When C7H5P (space group Pc) is calculated with r2SCAN0, the computed smallest direct gap is 5.026 eV.
When C₈H₉NSe (space group P-1, #2) (under 0.5 GPa pressure) is calculated with HSE06+D3(BJ), the computed smallest direct gap is 3.009 eV.
We ran PBEsol on Ga₅NP₄ (space group Imm2, #44) and found that its computed smallest direct gap is 0.276 eV.
When ZrSi₅N₈ (space group F-43m, #216) is calculated with GLLB-SC, the computed smallest direct gap is 5.906 eV.
When Tl₂VSCl₅ (space group I4mm, #107) (lattice fixed to that of Tl₂TaSCl₅) is calculated with r2SCAN, the computed smallest direct gap is 1.081 eV.
We ran HSE06 on C₁₀H₁₄O₄Pt (space group P-1, #2) (under 3 GPa pressure) and found that its computed smallest direct gap is 3.375 eV.
We ran HSE06+D3 on C₂₂H₁₂S₄ (space group P-1, #2) (under 3 GPa pressure) and found that its computed smallest direct gap is 2.192 eV.
When spinel cadmium indium oxide (space group Fd-3m, #227) is calculated with r2SCAN, the computed smallest direct gap is 1.602 eV.
We ran DD-RSH-CAM on HCl (space group Pnma) (at 1.5 GPa) and found that its computed smallest direct gap is 9.402 eV.
We ran HSE06 on BaGe₇P₁₂ (space group R-3, #148) (biaxial ε_∥ = +1%, (0001) plane) and found that its computed smallest direct gap is 1.752 eV.
When stannite-type CZSiS (biaxial ε_∥ = -1.6%, (110) plane) is calculated with HSE06, the computed smallest direct gap is 2.534 eV, the median energy of the optical transitions is 7.339 eV, the energy relative to the unstrained cell is 4.140 meV/atom and the mean in-plane stress, positive in tension is -2.260 GPa. Measurements on unstrained Cu2ZnSiS4 (wurtz-stannite, Pmn21) find a smallest direct gap of 3.32 eV (300 K).
When Ca₃SnF₂ (space group Cmcm, #63) (under 1 GPa pressure) is calculated with HSE06, the computed smallest direct gap is 1.511 eV.
We ran LDA on Y₃AlTe₆ (space group R-3, #148) and found that its computed smallest direct gap is 1.072 eV.
When Be4Zn2Se5Te (space group P3m1) (-0.5% biaxial strain in the (0001) plane) is calculated with GW (G0W0 from HSE06), the computed smallest direct gap is 3.456 eV.
When K2Al2IBr5 (space group P1) (on the lattice of K2In2IBr5) is calculated with evGW0@r2SCAN, the computed smallest direct gap is 3.579 eV.
When ordered AgInSe₁.₂₅S₀.₇₅ (space group P1, #1) (biaxial ε_∥ = -1%, (001) plane) is calculated with GW (G0W0 from r2SCAN), the computed smallest direct gap is 0.973 eV.
When In3GaAs2Sb2 (space group Pmm2) (+3% biaxial strain in the (001) plane) is calculated with M05, the computed smallest direct gap is 0.790 eV.
We ran N12 on Ba₄Hf₃S₁₀ (space group I4/mmm, #139) (+3.6% shear deformation between [100] and [001]) and found that its computed smallest direct gap is 1.019 eV.
We ran LAK on ordered ZnS₀.₆₂₅Se₀.₂₅Te₀.₁₂₅ (space group P3m1, #156) and found that its computed smallest direct gap is 0.995 eV.
When CsTlAu₂I₄ (space group I222, #23) (lattice fixed to that of RbTlAu₂I₄) is calculated with LC-ωPBE, the computed smallest direct gap is 8.501 eV.
We ran evGW0@r2SCAN on Ge4SeTe3 (space group Pmc21) and found that its computed smallest direct gap is 0.539 eV.
We ran N12-SX on zircon scandium orthovanadate and found that its computed smallest direct gap is 4.262 eV and its median energy of the optical transitions is 8.249 eV. Experiment gives it an optical gap of 3.49 eV (77 K, lowest band of the luminescence excitation spectrum).
When Xe (xenon) (space group Im-3m, #229) (under 1 GPa pressure) is calculated with HSE06+D3, the computed smallest direct gap is 7.437 eV and the median energy of the optical transitions is 11.26 eV. When Xe (Fm-3m) at ambient pressure is measured, the band gap is 9.3 eV (exciton series limit in absorption and reflection).
We ran revM06 on BaTaNO₂ (space group Imma, #74) and found that its computed smallest direct gap is 3.107 eV.
When CaCdPH (space group P6₃mc, #186) (biaxial ε_∥ = +2%, (0001) plane) is calculated with HSE06, the computed smallest direct gap is 1.979 eV, the energy relative to the unstrained cell is 5.235 meV/atom and the mean in-plane stress, positive in tension is 2.218 GPa.
When ordered Mg₀.₅Zn₀.₂₅Hg₀.₂₅Se (space group Cm, #8) is calculated with HSE06, the computed smallest direct gap is 1.979 eV.
We ran r2SCAN+D4 on CsUO₃Br (space group P2₁/m, #11) (+3% strain applied along the [010] axis) and found that its computed smallest direct gap is 2.082 eV.
We ran HSE06 on KCa2BiO5 (space group Immm) (remark: doubtful: two programs disagree under PBEsol) and found that its computed smallest direct gap is 3.083 eV and its hole mass (harmonic mean over directions) is 2.222 m_e.
We ran SCAN0 on CuAg₃Cd₂Ge₂S₄Se₄ (space group C2, #5) and found that its computed smallest direct gap is 1.976 eV.
When C₁₀H₁₀F₆ClN₂P (space group C2/m, #12) (+4.5% shear deformation between [100] and [010]) is calculated with DD-RSH-CAM (remark: doubtful: the differences between the cells may be largely numerical noise or rounding), the computed smallest direct gap is 7.623 eV.
When InAsSSe2 (space group P3m1) is calculated with MN15-L, the computed smallest direct gap is 0.912 eV.
When K5Co2S4Br (space group I4mm) is calculated with HSE06, the computed smallest direct gap is 3.730 eV and the largest spin moment on one atom is 2.470 μB.